Simulation summary

Formula  Symmetry  Case  observed  Theory  Remark  Mean atomic volume [Å3/atom]
CuSeO<sub>3</sub>  P-1  under 2 GPa  CuSeO3 (P21/c) at ambient pressure: volume 13.36 Å³/atom (diffraction)  r2SCAN+D3(BJ)  not the ground state  12.9